Q: What does DFT (r2SCAN) give for CaIn7Sn (space group Cm)?
A: The volume is 26.9 Å³/atom.

Q: What does r2SCAN+rVV10 give for Sb2O3 (space group C2/c) (no spin)?
A: The volume is 16.1 Å³/atom.
Experimentally, Sb2O3 (Fd-3m) has a volume of 17.34 Å³/atom (diffraction).

Q: What does DFT (r2SCAN) give for KBaTiTaO6 (space group R3m)?
A: The volume is 12.9 Å³/atom.

Task: estimate the DFT (r2SCAN) result for TlNbSBr4 (space group C2).
Answer: volume 31.6 Å³/atom

Task: estimate the r2SCAN+rVV10 result for YCu3O6 (space group R-3m) (no spin).
Answer: volume 11.6 Å³/atom

Task: estimate the r2SCAN+rVV10 result for NaAs4O6Cl (space group C2/m).
Answer: volume 16.6 Å³/atom

Q: What does DFT (r2SCAN) give for HfRe (space group Pm-3m)?
A: The volume is 17.4 Å³/atom.

Q: What does r2SCAN+rVV10 give for Sn2IF3 (space group Cmcm)?
A: The volume is 22.0 Å³/atom.
Measurements on Sn2IF3 (Cmcm) find a volume of 22.97 Å³/atom (diffraction).

Task: estimate the DFT (r2SCAN) result for Sc3As2S (space group I4/mmm).
Answer: volume 19.6 Å³/atom

Q: What does r2SCAN+D4 give for H2O2 (space group P41212)?
A: The volume is 7.4 Å³/atom.
When H2O2 (P41212) is measured, the volume is 8.24 Å³/atom (diffraction).

Q: What does DFT (r2SCAN) give for PbC4O4 (space group P4/mmm)?
A: The volume is 14.1 Å³/atom.

Task: estimate the r2SCAN+rVV10 result for RbLiP (space group I4/mmm).
Answer: volume 25.1 Å³/atom

Task: estimate the DFT (r2SCAN) result for MgBeF4 (space group C2/m).
Answer: volume 15.2 Å³/atom

Q: What does DFT (r2SCAN) give for LuZr3 (space group Pm-3m)?
A: The volume is 24.3 Å³/atom.

Task: estimate the r2SCAN+rVV10 result for ScHfI6 (space group R3).
Answer: volume 37.2 Å³/atom

Task: estimate the DFT (r2SCAN) result for YIr3GaSi (space group P-6m2).
Answer: volume 16.6 Å³/atom

Task: estimate the vdW-DF3-opt2 result for TaSeS (space group P3m1).
Answer: volume 20.2 Å³/atom

Q: What does DFT (r2SCAN) give for ScNb3Ru4 (space group P4/mmm)?
A: The volume is 15.8 Å³/atom.

Q: What does DFT (r2SCAN) give for CsAgBi3 (space group I4mm)?
A: The volume is 35.5 Å³/atom.

Q: What does r2SCAN+rVV10 give for Hg(SCN)Cl (space group Pnma)?
A: The volume is 21.1 Å³/atom.

Q: What does DFT (r2SCAN) give for PdTeS (space group Pca21)?
A: The volume is 24.8 Å³/atom.

Q: What does DFT (r2SCAN) give for BiNi3Se6 (space group R-3)?
A: The volume is 22.9 Å³/atom.

Q: What does DFT (r2SCAN) give for CaOsO3 (space group Cmcm)?
A: The volume is 11.4 Å³/atom.

Q: What does vdW-DF3-opt2 give for beta-As2Te3?
A: The volume is 28.1 Å³/atom.
In experiments on As2Te3 (C2/m), the volume is 28.25 Å³/atom (diffraction).

Q: What does r2SCAN+rVV10 give for LiGaSn2 (space group Imma)?
A: The volume is 24.5 Å³/atom.

Task: estimate the DFT (r2SCAN) result for ordered Ga0.4Al0.6 (space group P4/mmm).
Answer: volume 16.9 Å³/atom

Q: What does DFT (r2SCAN) give for Zr2PdH2 (space group I4/mmm)?
A: The volume is 12.9 Å³/atom.

Q: What does DFT (r2SCAN) give for TbCuTe2 (space group P3m1)?
A: The volume is 28.2 Å³/atom.

Q: What does DFT (r2SCAN) give for KAlSi2O6 (space group C2)?
A: The volume is 15.5 Å³/atom.
Experiment gives KAlSi2O6 (I41/a) a volume of 14.43 Å³/atom (diffraction).

Q: What does DFT (PBEsol) give for Cs2Mo3Te3 (space group P-6m2)?
A: The volume is 31.1 Å³/atom.

Task: estimate the DFT (r2SCAN) result for isokite (CaMg(PO4)F).
Answer: volume 11.4 Å³/atom

Q: What does r2SCAN+rVV10 give for Mo3Se2S4 (space group Amm2)?
A: The volume is 20.9 Å³/atom.